Simulation summary

CoF2 (Pa-3) by r2SCAN meta-GGA (remark: not the ground state) -> spin polarization around the Fermi energy -100 %, highest spin magnetic moment among all atomic sites 2.703 μB; vs experiment: CoF2 (rutile, P42/mnm): ordered moment = 2.57 μB (powder, for Co, neutron diffraction)
gadolinium trihydride (P-3c1), neutral vacant H site (5-fold site), cell size N_atoms = 24 by r2SCAN meta-GGA (remark: doubtful) -> spin polarization around the Fermi energy 42.55 %